Simulation summary

When a substitutional aluminum impurity at the cobalt site (Al$_\text{Co}$) in AgAu$_{2}$CoIn (space group P3m1) (1 of 6 replaced) is calculated with DFT-PBEsol (remark: doubtful), the net spin moment of the cell is 6.118 μB.
When a substitutional lead impurity at the titanium site (Pb$_\text{Ti}$) (site 2 of 2) in Th2S3-type O$_{3}$Ti$_{2}$ (space group Pnma) (1 of 16 replaced) is calculated with DFT-r2SCAN, the substitution energy is 8.06 eV.
When the (100) BeTe$_{3}$Zn$_{2}$ surface (space group Imm2) (4.2-Å-thick slab) is calculated with MS0, the electron affinity is 2.90 eV.
We ran DFT-r2SCAN on NiZn$_{4}$Zr$_{5}$ (space group P4/mmm) and found that its density of states within about 0.2 eV of the Fermi level is 0.736 states/eV per atom.
When a substitutional tin impurity at the lead site (Sn$_\text{Pb}$) (8-fold site) in orthorhombic perovskite O$_{3}$PbZr (space group Pbam) (1 of 8 replaced) is calculated with r2SCAN+rVV10, the substitution energy is 0.30 eV.
When neutral interstitial oxygen (O$_\text{i}$) in Al$_{4}$GaIn$_{3}$Sb$_{8}$ (space group Pm) (supercell size: 32 atoms, reference: pure elements) is calculated with DFT-r2SCAN, the formation energy is -2.27 eV.
When Ti2CoPd (space group P4/mmm) is calculated with MACE-MPA-0 (machine-learned potential), the volume is 14.4 Å³/atom.
When a substitutional bismuth impurity at the silicon site (Bi$_\text{Si}$) (next to 3 Ge and 1 Sn) in Ge$_{4}$Si$_{3}$Sn$_{5}$ (space group P3m1) (1 of 9 replaced) is calculated with DFT-PBEsol, the theoretical gap between filled and empty levels is 0.000 eV.
When a (001) film of RhPt3In (about 8 Å thick ({110} on the underlying tetragonal axes), with Cd for the outermost In) is calculated with optPBE-vdW, the density of states within about 0.2 eV of the Fermi level is 1.161 states/eV per atom.
When Te substituting for Cd in chalcopyrite CdSnP2 (space group I-42d) (1 in 8) is calculated with DFT-HSE06 (remark: doubtful: it includes the strain energy of another functional's geometry), the substitution energy is 2.71 eV.
We ran r2SCAN+rVV10 on a neutral selenium-site vacancy (V$_\text{Se}$) (site 4 of 7) in NbSe$_{7}$TeW$_{3}$ (space group P3m1) (48-site supercell) and found that its density of states within about 0.4 eV of the Fermi level is 0.152 states/eV per atom.
When a neutral N vacancy in Nb2CN (space group Cmc21) (32-atom cell, from the pure elements) is calculated with r2SCAN+SOC (remark: doubtful: it includes the strain energy of another functional's geometry), the formation energy is 3.59 eV.
We ran HISS on a neutral Pt vacancy (4-fold site) in Ca2RuPt3Si4 (space group P-4m2) (40-atom cell) and found that its density of states within about 0.4 eV of the Fermi level is 0.325 states/eV per atom.
We ran DFT-r2SCAN on the (11-20) surface of BaAuZnIn (space group R3m) (4.5 Å film) and found that its density of states within about 0.2 eV of the Fermi level is 0.580 states/eV per atom.
When the (100) B$_{2}$Fe$_{2}$N$_{3}$Y$_{3}$ surface (space group I4/mmm) (3.4-Å-thick slab) is calculated with optB86b-vdW+SOC (remark: doubtful: it includes the strain energy of another functional's geometry), the surface energy is 2.34 J/m2.
When the (010) F$_{6}$SrZn$_{2}$ surface (space group C2/m) (8.0-Å-thick slab) is calculated with DFT (LDA), the surface energy is 0.68 J/m2.
When Fr$_{2}$MgS$_{2}$ (space group Ibam) is calculated with DFT-HSE06, the theoretical widest gap near the Fermi level is 3.141 eV and the theoretical gap between filled and empty levels is 3.141 eV.
We ran SevenNet-0 (machine-learned potential) on AgGaS$_{2}$Se$_{2}$Zn$_{2}$ (space group Cm) and found that its volume is 23.0 Å³/atom.
When a substitutional silver impurity at the gold site (Ag$_\text{Au}$) (site 4 of 4) in Au$_{8}$Ca$_{3}$Si$_{3}$ (space group P-1) (1 of 16 replaced) is calculated with DFT-PBEsol, the lattice constant a is 4.486 Å, the lattice constant b is 8.254 Å, the lattice constant c is 8.453 Å, the mean distance from the doped site to its 11 nearest neighbours is 2.909 Å and the change in volume per atom is 0.083 %.
We ran B3PW91 on a substitutional selenium impurity at the gallium site (Se$_\text{Ga}$) in wolframite-type GaO$_{4}$Ta (1 of 4 replaced) (remark: doubtful) and found that its theoretical widest gap near the Fermi level is 2.051 eV. When undoped GaO4Ta (P2/c) is measured, the band gap is 4.61 eV (powder, diffuse reflectance).
When Hg$_{3}$Te$_{5}$Zn$_{2}$ (space group R3m) is calculated with DFT-HSE06, the theoretical band gap is 0.54 eV.
We ran DFT-HSE06 on a substitutional arsenic impurity at the antimony site (As$_\text{Sb}$) (next to 4 Ga) in Ga$_{3}$InSb$_{4}$ (space group Pmm2) (1 of 16 replaced) and found that its theoretical widest gap near the Fermi level is 0.432 eV and its theoretical gap between filled and empty levels is 0.432 eV. Measurements on undoped Ga0.75In0.25Sb (alloy, F-43m) find a band gap of 0.5 eV (polycrystal, 300 K, electrical and optical).
We ran WC on a substitutional phosphorus impurity at the boron site (P$_\text{B}$) in BPt$_{3}$ (space group P6$_{3}$22) (1 of 6 replaced) and found that its density of states within about 0.4 eV of the Fermi level is 0.466 states/eV per atom.
We ran rVV10 on a substitutional phosphorus impurity at the selenium site (P$_\text{Se}$) in Pt$_{2}$S$_{5}$SeTi (space group P3m1) (1 of 4 replaced) and found that its density of states within about 0.4 eV of the Fermi level is 0.162 states/eV per atom.
We ran DFT-PBEsol on a thin (100)-oriented layer of O$_{2}$Sr (approximately 10 Å thick, with S on the outermost O sites) and found that its mean distance to the nearest neighbour is 1.904 Å, its height between the outermost atoms is 9.828 Å and its distance from a replaced site to the nearest atom of the rest of the film is 1.775 Å.
When the (010) surface of CdZn4S2Te3 (space group Cm) (8.3 Å film) is calculated with HISS (remark: doubtful: it includes the strain energy of another functional's geometry), the surface energy is 0.32 J/m2.
We ran DFT-PBEsol on BaIr$_{2}$Sn$_{2}$ (space group P4/nmm) and found that its lowest optical phonon at the zone centre (negative if imaginary) is 46.18 cm⁻¹.
When the (100) Cu$_{4}$HfZn$_{4}$ surface (space group I4/mmm) (8.4-Å-thick slab) is calculated with DFT-r2SCAN (remark: doubtful), the density of states within about 0.2 eV of the Fermi level is 0.298 states/eV per atom.
When the (110) surface of tetragonal GeP (space group I4mm) (10.0 Å film) is calculated with HISS (remark: doubtful: it includes the strain energy of another functional's geometry), the surface energy is 0.57 J/m2.
When Cl$_{2}$O$_{4}$PbSb$_{2}$Sn (space group Amm2) is calculated with MACE-MPA-0 (machine-learned potential), the shear modulus (Hill average) is 19.22 GPa, the Young's modulus (Hill average) is 49.98 GPa, the highest zone-centre vibration of the computed cell is 550.5 cm⁻¹, the Poisson's ratio (Hill average) is 0.300, the longitudinal speed of sound in a polycrystal is 3.356 km/s and the transverse speed of sound in a polycrystal is 1.793 km/s.
We ran HSE12 on the (010) CdHgTe$_{4}$Zn$_{2}$ surface (space group Cm) (8.8-Å-thick slab) and found that its theoretical band gap is 2.49 eV.
When the (100) FeGaPt$_{3}$ surface (space group C2/c) (4.4-Å-thick slab) is calculated with DFT-r2SCAN, the surface energy is 1.48 J/m2.